{"compound": "NdRh3C", "space_group": "Pm-3m", "system": "+1.5% biaxial strain in the (001) plane", "method": "revPBE", "elastic strain energy [meV atom⁻¹]": 5.341, "direction-averaged in-plane stress σip (positive for tension) [GPa]": 3.657}
{"compound": "ditantalum pentoxide", "space_group": "Cmmm", "system": "pressure: 2.5 GPa", "method": "DFT-PBEsol", "distance from O to its farthest first-shell neighbor [Å]": 2.187, "ΔV/V0 [%]": -1.058}
{"compound": "Mo₃Ta", "space_group": "Pm3̄n", "method": "TPSS", "E_f [eV per atom]": 0.09}
{"compound": "MnMg2S3", "space_group": "I-4m2", "method": "hybrid DFT (HSE06)", "calculated band gap [eV]": 4.05}
{"compound": "Cu2AuAl", "space_group": "Fm-3m", "system": "at 5 GPa", "method": "DFT (r2SCAN)", "V/N [Å³ per atom]": 13.3}
{"compound": "Lu2ScInN4", "space_group": "I-4m2", "method": "DFT-PBEsol", "remark": "without LO-TO splitting", "ω_max(Γ) [cm-1]": 499}
{"compound": "B1 indium monophosphide", "method": "SevenNet-l3i5 (machine-learned potential)", "V/N [Å³ per atom]": 21.3, "experiment": "InP (F-43m): volume 25.27 Å³/atom (diffraction)"}
{"compound": "ordered Hf₀.₂₅Zr₀.₇₅O₂", "space_group": "Pmm2", "system": "under biaxial strain of +2% in the (100) plane, other dimensions fixed", "method": "DFT-PBEsol", "average nearest-neighbour interatomic distance [Å]": 2.069, "minimum distance from Zr to its nearest neighbors [Å]": 2.067, "distance from Zr to its farthest first-shell neighbor [Å]": 2.090}
{"compound": "BP", "system": "sheet", "method": "r²SCAN+D3(BJ)", "E_vac − E_VBM [eV]": 5.25}
{"compound": "GaIn₂As₃", "space_group": "Imm2", "system": "+6.75% shear deformation between [001] and [100]", "method": "DFT-PBE", "lowest zone-center optical phonon frequency (negative if imaginary) [cm-1]": 51.12}
{"compound": "LaYbTi2O6", "space_group": "P4/mmm", "method": "MACE-MPA-0 (machine-learned potential)", "E_f [eV per atom]": -3.40}
{"compound": "TaTi", "space_group": "P6̄m2", "method": "PW91", "density of electronic states g(E) within roughly 0.2 eV on either side of the Fermi level [states/eV per atom]": 1.439, "average Fermi velocity [10⁵ m/s]": 3.312}
{"compound": "Sn₂AuAg₅", "space_group": "Amm2", "method": "DFT-PBEsol", "V/N [Å³ per atom]": 18.2}
{"compound": "ordered Ge₀.₁₂₅Si₀.₈₇₅", "space_group": "P4̄3m", "system": "(001) in-plane biaxial strain of -2.4%", "method": "GFN1-xTB (tight binding)", "V/N [Å³ per atom]": 21.7}
{"compound": "Rb2SnCl6", "space_group": "Fm-3m", "system": "on the lattice of Rb2SnBr6", "method": "PBEsol+D3", "calculated band gap [eV]": 2.36}
{"compound": "Si₄GeC₃", "space_group": "P4̄3m", "method": "DFT (r2SCAN)", "remark": "without LO-TO splitting", "ω_max(Γ) [cm-1]": 665}
{"compound": "Ag5FBr4", "space_group": "I4/mmm", "system": "at 3 GPa", "method": "DFT-PBEsol", "V/N [Å³ per atom]": 21.4}
{"compound": "ordered Ta₀.₅Nb₀.₅C", "space_group": "Imm2", "method": "PET-MAD-S 1.6 (machine-learned potential)", "G_VRH [GPa]": 89.74, "VRH Young's modulus [GPa]": 238.3, "polycrystalline Poisson's ratio ν (Hill average)": 0.328, "vL (polycrystal) [km/s]": 5.743, "S-wave velocity of the polycrystalline material [km/s]": 2.906, "θD from elastic constants [K]": 428.0}
{"compound": "NiPdPtCo", "space_group": "Cmmm", "system": "[001] axis strained uniaxially by +1%", "method": "SevenNet-l3i5 (machine-learned potential)", "elastic strain energy [meV atom⁻¹]": 0.701, "uniaxial stress (+ tensile, − compressive) [GPa]": 1.623}
{"compound": "In2GaP3", "space_group": "Imm2", "method": "DFT (r2SCAN)", "crystallographic density Dx [g/cc]": 4.567, "average nearest-neighbour interatomic distance [Å]": 2.428, "lattice parameter along the a axis [Å]": 4.059, "lattice parameter b [Å]": 12.19, "c [Å]": 5.764, "average P-site bond length (4 nearest neighbors) [Å]": 2.492}
{"compound": "MnP-type NiSi", "space_group": "Pnma", "system": "+1.2% uniaxial strain along [001]", "method": "DFT (r2SCAN)", "density of electronic states g(E) within roughly 0.2 eV on either side of the Fermi level [states/eV per atom]": 0.276, "elastic strain energy [meV atom⁻¹]": 0.596, "uniaxial stress (+ tensile, − compressive) [GPa]": 1.334}
{"compound": "diarsenic tritelluride", "space_group": "C2/m", "method": "r²SCAN+D4", "G_VRH [GPa]": 17.76, "VRH Young's modulus [GPa]": 43.01, "polycrystalline Poisson's ratio ν (Hill average)": 0.211}
{"compound": "MnLiGe₂O₆", "space_group": "C222", "method": "PBE+U", "largest atomic spin magnetic moment [μB]": 3.780}
{"compound": "K3Sr", "space_group": "Pm-3m", "method": "optB88-vdW", "density of electronic states g(E) within roughly 0.2 eV on either side of the Fermi level [states/eV per atom]": 1.019, "average Fermi velocity [10⁵ m/s]": 5.248}